First-principles data

Ga3Al2P4Sb (010) (Cm, no. 8) (3.9 Å thick film) was studied in HSE, where its conduction band minimum below the vacuum level equals 3.48 eV.
Within r²SCAN, Mg2Cd3S3Se2 (100) (Imm2, no. 44) (4.2 Å thick film) is found to have a conduction band minimum below the vacuum level of 3.37 eV.
Within r²SCAN, V_Sc[0] (next to 3 As, 2 S and 1 Se) in Sc4As2SeS (P2/m, no. 10) (32-atom supercell, elemental reference states) is found to have an energy of formation of 2.29 eV.
Within r²SCAN, PbSnTe2 (11-20) (R-3m, no. 166) (6.7 Å thick film) is found to have a nearest-neighbor distance averaged over all atoms of 3.036 Å, a slab thickness d between the centres of the outermost atoms of 4.490 Å and a shortest interatomic distance d_min of 2.938 Å.
Fe4CoNi11 (C2/m) was studied in GAM, where its D(E) averaged from about 0.4 eV below to about 0.4 eV above EF equals 0.752 states/eV per atom, its spin polarisation of the electronic states near the Fermi level equals -63.52 % and its maximum spin magnetic moment on a single atom equals 3.039 μB.
O_i[0] in MnNi14Sn (P4/mmm, no. 123) (32-atom supercell, elemental reference states) was studied in GGA-PBEsol, where its energy of formation equals 0.84 eV.
Within r²SCAN, C_N in In4NP2As (Pmm2, no. 25) (site fraction 1/4) is found to have a D(E) averaged from about 0.4 eV below to about 0.4 eV above EF of 0.171 states/eV per atom.
Within HSE, GaAl3BAs5 (11-20) (R3m, no. 160) (7.8 Å thick film) is found to have a nearest-neighbor distance averaged over all atoms of 2.316 Å, a slab thickness d between the centres of the outermost atoms of 6.596 Å and a shortest interatomic distance d_min of 2.029 Å.
CaMn2NP (100) (Cmcm, no. 63) (3.6 Å thick film) was studied in HSE, where its calculated Eg equals 0.00 eV.
Within r²SCAN, Rh3Sn4 (C2/m, no. 12) is found to have a cell volume per atom of 20.0 Å³/atom.
Pb_Al in C15 lanthanum dialuminide (site fraction 1/32) was studied in GGA-PBEsol, where its D(E) averaged from about 0.4 eV below to about 0.4 eV above EF equals 0.582 states/eV per atom.
Within LC-ωPBE, Zn_Cd (site 1 of 2) in MgCd3Te4 (Amm2, no. 38) (site fraction 1/12) is found to have a calculated widest gap in the density of states around EF of 6.500 eV and a calculated energy separation between the highest filled and lowest empty states of 6.500 eV.
Ge_Si in Ir2Si (Pnma, no. 62) (site fraction 1/8) was studied in PET-OMAD-S (machine-learned potential), where its substitutional energy equals 1.16 eV.
Within r²SCAN, the (101) facet of silver aluminum selenide (AgAlSe2) (P42/m, no. 84) (4.3 Å thick film) is found to have a calculated minimum direct band gap of 2.661 eV. As measured, bulk AgAlSe2 (I-42d) has a band gap of 2.55 eV.
Co_Cr in Rb2CrH5 (P4/mmm, no. 123) (site fraction 1/4) was studied in LDA (remark: not the ground state), where its total spin magnetic moment of the cell equals 9 μB and its maximum spin magnetic moment on a single atom equals 3.203 μB.
CaCdOS (Pmm2) was studied in r2SCAN+D4 (remark: doubtful: it includes the strain energy of another functional's geometry), where its energy of mixing ΔE_mix (reference states: Ca2OS and Cd2OS, both in space group Pmmn) equals -11.96 meV per atom.